First-principles data

## TiSiC2 (P3m1), -2% uniaxial strain along [0001]
HSE06 results
mean transverse strain ε_trans: 0.484 %

## aluminum zirconium nitride Al2ZrN2 (#166), lattice fixed to that of Sc2ZrN2
HSE06+D3(BJ) results
density of states within about 0.2 eV of the Fermi energy: 0.154 states/eV per atom

## intermetallic Nb3In (#123)
optB88-vdW results
remark: doubtful
mean carrier speed at the Fermi energy: 3.010 10⁵ m/s

## LaB2C2 (#140)
rev-vdW-DF2 results
cell volume per atom: 11.5 Å^3/atom
experiment: LaB2C2 (P4/mbm): volume 11.55 Å³/atom (diffraction)

## Si4GeSn3 (Cm)
PBEsol results
remark: without LO-TO splitting
highest Γ-point phonon frequency: 414 1/cm

## Ge5SSe3Te (#160), external pressure of 6 GPa
r2SCAN results
remark: without LO-TO splitting
highest Γ-point phonon frequency: 258 1/cm

## BaHBrCl (#6), external pressure of 1 GPa
HSE06 results
cell volume per atom: 26.4 Å^3/atom

## MgCdSSe (Pmm2)
HSE03 results
calculated energy band gap: 2.43 eV

## hafnium germanate (#88)
PBEsol results
enthalpy of formation: -2.67 eV atom⁻¹

## intermetallic ZrPdZnIn (#44)
HSEsol results
density of states within about 0.4 eV of the Fermi energy: 0.296 states/eV per atom

## sodium lithium rhodium hydride Na2LiRhH6 (#164), +1.6% biaxial strain in (0001), no Poisson relaxation
HSE06 results
calculated minimum direct band gap: 4.314 eV
strain energy: 1.100 meV per atom
⟨σ∥⟩ (tension positive): 0.911 GPa

## niobium tungsten oxide Nb3WO8 (#221), +0.8% uniaxial strain parallel to [111]
PBEsol+DMFT results
calculated energy band gap: 0.00 eV

## intermetallic NbCoMo4 (#65)
PBEsol results
polycrystalline longitudinal sound velocity: 6.042 km s⁻¹
vt (polycrystal): 3.041 km s⁻¹
elastic Debye temperature θD: 412.1 K

## tetrataenite (NiFe), +1.2% [001]/[100] shear strain
r2SCAN results
average nearest-neighbor distance: 2.495 Å
minimum first-shell distance around Fe: 2.495 Å
d_max from Fe to its first coordination shell: 2.516 Å

## intermetallic Sr2CuAl (#160)
r2SCAN results
remark: without LO-TO splitting
highest Γ-point phonon frequency: 249 1/cm

## Ca2AuO2Br (R-3m), -1.5% biaxial strain in the (0001) plane
PBEsol results
cell volume per atom: 19.0 Å^3/atom